Zr4PdLi (P4/mmm) | r²SCAN+SOC | average volume per atom 20.7 Å³ per atom
cubic InCu₄Sn (F4̄3m) | MS1 | average volume per atom 14.8 Å³ per atom
rhombohedral SrCO₃ (R3m) | r2SCAN meta-GGA | average volume per atom 12.8 Å³ per atom; vs experiment: SrCO3 (Pnma): volume 12.76 Å³/atom (diffraction)
D022 NbAl₃, -1.6% biaxial strain in the (110) plane | SCAN+rVV10 | average volume per atom 15.2 Å³ per atom
CuSnBi (F-43m) | OFR2 | average volume per atom 23.7 Å³ per atom
cubic V₂MoRe (F4̄3m) | MACE-MPA-0 (machine-learned potential) | average volume per atom 14.5 Å³ per atom
SrIrCuZn (R3m), -0.5% uniaxial strain along [1-100] | r²SCAN+SOC | average volume per atom 21.2 Å³ per atom
cubic TiPtSi (F4̄3m), at 3 GPa | GGA-PBEsol | average volume per atom 16.3 Å³ per atom